SevenNet-l3i5 (machine-learned potential) predicts that BaSrPdAg (Amm2) has a volume per atom of 32.1 A^3/atom.
r2SCAN+D3(BJ) predicts that ordered SnS₁.₂₅Se₀.₇₅ (P3m1) has a volume per atom of 24.2 A^3/atom.
PBEsol gives Mg₃Hf₂TiIr₃Ga₃ (Imm2) (+1.2% isotropic strain within the (001) plane) a volume per atom of 15.7 A^3/atom.
PBEsol predicts that HfSiCSn (R3m) has a volume per atom of 18.4 A^3/atom.
rev-vdW-DF2 predicts that PbO (plumbous oxide) (Pnma) has a volume per atom of 18.6 A^3/atom. In the lab, PbO (P4/nmm) shows a volume of 19.63 Å³/atom (78 K, diffraction).
HSE06 gives TaMo₅ (Cmmm) a volume per atom of 15.8 A^3/atom.
PBEsol gives AgScTe₂ (P4̄m2) a volume per atom of 32.7 A^3/atom.
optB86b-vdW predicts that Mg₂CdZn₃S₆ (P3m1) has a volume per atom of 21.6 A^3/atom.